First-principles data

## Y3InC in Pm-3m, +2.4% biaxial strain in the (110) plane
GGA-PBEsol results
lowest optical phonon at the zone centre (negative if imaginary): 84.86 cm⁻¹

## Ta3VO10 in Amm2, +2.25% biaxial strain in the (100) plane
PET-MAD-S 1.6 (machine-learned potential) results
energy relative to the unstrained cell: 11.74 meV/atom
mean in-plane stress, positive in tension: 4.960 GPa

## NbC in P-6m2
GGA-PBE results
volume: 11.7 Å³ per atom
measured: NbC (Fm-3m): volume = 11.16 Å³/atom (diffraction)

## NbV in Cmmm
GGA-PBE results
lowest optical phonon at the zone centre (negative if imaginary): 140.8 cm⁻¹

## NiAs-type CrTe in P63/mmc, spins alternating (10-10) planes
GGA-PBE results
volume: 22.6 Å³ per atom
measured: CrTe (P63/mmc): volume = 21.31 Å³/atom (diffraction)

## Heusler SnCuNi<sub>2</sub>
MACE-MPA-0 (machine-learned potential) results
shear modulus (Hill average): 27.98 GPa
Young's modulus (Hill average): 79.10 GPa
elastic constant C11: 153.3 GPa
elastic constant C12: 152.3 GPa
elastic constant C44: 90.66 GPa
Poisson's ratio (Hill average): 0.414

## Al<sub>6</sub>CoIr<sub>5</sub> in Cmmm, uniaxial strain ∥ [100]: -2%
GGA-PBE results
volume: 13.3 Å³ per atom

## SnSb<sub>2</sub>Te<sub>4</sub>, 2D form, +1.2% equibiaxial in-plane strain
HSE results
ionization energy: 5.26 eV

## GaSbSe3, sheet
RPBE results
formation energy: -0.30 eV per atom

## GaSc<sub>2</sub>N<sub>3</sub> in P-3m1, lattice fixed to that of Sc<sub>2</sub>AlN<sub>3</sub>
GGA-PBE results
calculated smallest direct gap: 1.936 eV

## Sr2Ta2O7 in Fd-3m, on the lattice of Ca2Ta2O7
HSE06@PBE results
calculated smallest direct gap: 3.550 eV
measured: unstrained Sr2Ta2O7 (Cmcm): band gap = 4.6 eV

## Co<sub>3</sub>Ti<sub>3</sub>Si<sub>2</sub>Ge in P-6, -1% (0001) biaxial strain
GGA-PBE results
density of states within about 0.2 eV of the Fermi level: 0.730 states/eV per atom
energy relative to the unstrained cell: 2.177 meV/atom
mean in-plane stress, positive in tension: -2.849 GPa